| Compound | Symmetry | System | Functional | Remark | Result | lab value |
|---|---|---|---|---|---|---|
| CY2 | - | slab cut parallel to the (11-20) plane, about 7 Å thick, with La for the outermost Y | LDA | - | work function Φ 2.57 eV | - |
| HfSTe | P3m1 | - | LDA+SOC | - | electronic DOS in a window of about ±0.2 eV centered on the Fermi energy 0.247 states/eV per atom; mean Fermi velocity ⟨vF⟩ 3.851 10⁵ m/s | - |
| Ag5HgSn2 | Pm | indium-on-tin substitution (In(Sn)) (site 1 of 2), 1 in 8 | PBEsol | - | electronic DOS in a window of about ±0.4 eV centered on the Fermi energy 0.254 states/eV per atom | - |
| MgO2 (11-20) surface | R-3m | 7.9 Å film | r2SCAN | doubtful: it includes the strain energy of another functional's geometry | specific surface energy 1.64 J m-2 | - |
| GeSSb2Te3 | R3m | - | LDA | without LO-TO splitting | highest-frequency Γ mode without LO–TO splitting 216 cm-1 | - |
| BeO2Zn (11-20) surface | P3m1 | 8.9 Å film | LDA | doubtful: it includes the strain energy of another functional's geometry | specific surface energy 0.92 J m-2 | - |
| In4SSeTe2 | Pm | two-dimensional structure, 2 layers | PBEsol+D3(BJ) | doubtful | conduction band minimum below the vacuum level 4.38 eV | - |
| AgCuNiSn | Pmn21 | (100) surface, 4.5 Å film | PBE | - | average distance from each atom to its closest neighbor 2.630 Å; slab thickness d between the centres of the outermost atoms 2.817 Å; shortest interatomic contact 2.617 Å | - |
| CoFe | R-3m | - | PBEsol | - | maximum spin magnetic moment on a single atom 2.814 μB | CoFe (CuZn type, Pm-3m): ordered moment = 3 μB (for Fe, ordered state) |
| cristobalite-type BPO4 | I-4, #82 | substitutional Zn on the B site, 12.5% Zn | revPBE | - | M_tot per cell 0.999 μB; maximum spin magnetic moment on a single atom 0.120 μB | - |
| 2H-AlN (10-10) surface | - | 13.5 Å film | PET-OMAD-S (machine-learned potential) | - | specific surface energy 2.25 J m-2 | - |
| BrCl2Na3 (1 1 0) surface | I4/mmm | 5.7 Å film | PBEsol | - | specific surface energy 0.15 J m-2 | - |
| NiAl | P213 | (001) surface, 11.6 Å film | PBE | - | specific surface energy 1.78 J m-2 | - |
| zinc-blende GaP | F-43m | (110) surface, 7.7 Å film | revPBE | doubtful: it includes the strain energy of another functional's geometry | specific surface energy 0.65 J m-2 | surface energy = 0.94 J/m² ((110) face, fracture energy, fracture experiments) |
| orthorhombic NiSiTi (0 0 1) surface | Pnma | 7.0 Å film | r2SCAN | - | electronic DOS in a window of about ±0.2 eV centered on the Fermi energy 0.936 states/eV per atom | - |
| CdIn | Cmmm | - | PBEsol | - | D(EF) 0.430 states/eV per atom | - |
| w-BN (11-20) surface | P6_3mc | 10.2 Å film | HSE06@PBE | - | conduction band minimum below the vacuum level 2.09 eV | BN (cubic, F-43m): electron affinity = -0.3 eV |
| matlockite-type BaBrF | - | - | PBEsol | - | unit-cell edge length a 4.455 Å; cell length c 7.381 Å | a = 4.508 Å |
| alpha-OSn | - | two-dimensional structure, 3 layers | PBE+D3(BJ) | - | cleaving energy 0.58 J m-2 | - |
| Hg3Se2Te3Zn2 (11-20) surface | R3m | 4.5 Å film | PBE | - | conduction band minimum below the vacuum level 3.83 eV | - |
| monoclinic O2Zr | P2_1/c | neutral oxygen vacancy defect (Vac(O)) (4-fold site), 24-atom cell, O-rich | PBE | - | formation energy E_f 5.95 eV | - |
| Al9Nb2TaTi4 | Pmmm | - | PBE | - | cell volume per atom 16.4 Å³/atom | - |
| BCoFe (1 1 0) surface | Fmmm | 5.3 Å film | PBE | - | electronic DOS in a window of about ±0.2 eV centered on the Fermi energy 0.840 states/eV per atom; spin polarisation near the Fermi level -46.79 %; maximum spin magnetic moment on a single atom 2.907 μB | - |
| O2Si (1 1 0) surface | I-4 | 18.8 Å film | BKS (force field) | doubtful | specific surface energy 2.47 J m-2 | O2Si (amorphous): mean surface energy = 0.27 J/m² (surface enthalpy) |
| N2VZr (10-10) surface | R-3m | 5.4 Å film | r2SCAN | - | specific surface energy 2.15 J m-2 | - |
| ordered WSe1.5Te0.5 | P2_1/m | - | PET-MAD-S 1.6+D3(BJ) (machine-learned potential) | - | formation energy per atom -0.47 eV atom⁻¹ | - |
| ordered SnS1.75Te0.25 | R3m | indium-on-tin substitution (In(Sn)) (next to 6 S), 1 in 8 | PBEsol | - | unit-cell edge length a 7.519 Å; cell length c 17.74 Å; average distance from the impurity site to the 6 nearest atoms 2.629 Å; per-atom volume change ΔV/V0 -0.814 % | - |
| BrClN2Ti2 | Pmm2 | sulfur-on-bromine substitution (S(Br)), 1 in 4 | PET-OMat-S+D3(BJ) (machine-learned potential) | - | substitutional energy 1.79 eV | - |
| Al2InO6Sc | Cm | - | MACE-MPA-0 (machine-learned potential) | - | bulk modulus K 155 GPa | - |
| ordered Si0.5Ge0.5 (0 1 0) surface | Imm2 | 6.5 Å film, hydrogen-capped | SCAN | - | VBM depth below vacuum 4.80 eV | - |
| ordered Sb2Te1.5Se1.5 (0 1 0) surface | Cm | 4.1 Å film | LDA | - | specific surface energy 0.32 J m-2 | - |
| Cl6CsRbS | F-43m | gallium-on-sulfur substitution (Ga(S)), 1 in 4 | PBEsol | - | substitutional energy -2.66 eV | - |